Calculated properties

Experiment gives LiNbO3 (R3c) a formation enthalpy of -1338 kJ/mol. Within PBE+D3, rhombohedral lithium niobate (R3c, no. 161) is found to have an energy of formation of -2.6 eV/atom.
Within HSE06, corrected for spin-orbit coupling, lead hexaferrite (P63/mmc, no. 194) is found to have an energy of formation of -1.7 eV/atom.
Within rVV10, Nb3Au (Pm-3n) is found to have an energy of formation of -0.1 eV/atom.
In6S7 (P21/m) was studied in revPBE, where its energy of formation equals -0.5 eV/atom.
Experimentally, CsBr (Pm-3m) has a formation enthalpy of -395 kJ/mol (298 K). Within LAK, CsCl-type CsBr (Pm-3m) is found to have an energy of formation of -2.0 eV/atom.
Experimentally, Hg2SO4 (P2/c) has a formation enthalpy of -741.99 kJ/mol (298 K). mercurous sulfate (P2/c, no. 13) was studied in r2SCANh, where its energy of formation equals -1.1 eV/atom.
Within r2SCAN+D3, LuCoC2 (Amm2) is found to have an energy of formation of -0.4 eV/atom.
As measured, GdPd (Cmcm) has a formation enthalpy of -165 kJ/mol (298 K, high temperature calorimetry). GdPd (Cmcm) was studied in revPBE+D3, where its energy of formation equals -0.8 eV/atom.
Within vdW-DF3-opt2, YNiSi3 (Cmmm) is found to have an energy of formation of -0.7 eV/atom.
Experiment gives Rh2O3 (phase not stated) a formation enthalpy of -91.5 kcal/mol (298 K). Within LAK, α-rhodium(III) oxide is found to have an energy of formation of -1.1 eV/atom.
In the lab, CaZrO3 (Pnma) shows a formation enthalpy of -1776 kJ/mol (powder, 298.15 K, hydrofluoric acid solution calorimetry). orthorhombic perovskite calcium zirconate was studied in optB86b-vdW, where its energy of formation equals -3.5 eV/atom.
As measured, LaNi (Cmcm) has a formation enthalpy of -49.6 kJ/mol (CrB type). Within PET-OMATPES (a learned potential that was trained on r2SCAN), at its own relaxed structure and not DFT's, LaNi (Cmcm, no. 63) is found to have an energy of formation of -0.3 eV/atom.
Within r²SCAN, Ta5Ge3 (I4/mcm) is found to have an energy of formation of -0.4 eV/atom.
GdAg2 (I4/mmm) was studied in HSE06+D3, where its energy of formation equals -0.3 eV/atom.
Measurements on Th3N4 (R-3m) find a formation enthalpy of -1298 kJ/mol (298 K). Within OFR2, thorium(IV) nitride (R-3m, no. 166) is found to have an energy of formation of -1.8 eV/atom.
Experimentally, HgCl2 (Pnma) has a formation enthalpy of -55 kcal/mol (HgCl2 type, 298 K). Within revTPSS, HgCl2 (Pnma) (remark: it relaxed far from the starting structure) is found to have an energy of formation of -0.6 eV/atom.